How well do first-principles methods describe murdochite-type Ni6MnO8 (Fm-3m)?

Volume. Calculations give 9.6 Å³/atom with HSE06, 9.18 Å³/atom with PBEsol, 9.65 Å³/atom with r2SCAN+U, 9.49 Å³/atom with r2SCAN, 9.55 Å³/atom with r2SCAN+U+rVV10 and 9.89 Å³/atom with PBE+U. Measurements give 9.60 Å³/atom (diffraction).

Lattice constant a. Calculations give 8.403 Å with PBE+U. Measurements give 8.306 Å (cubic, powder X-ray diffraction), 8.312 Å and 8.32 Å (diffraction).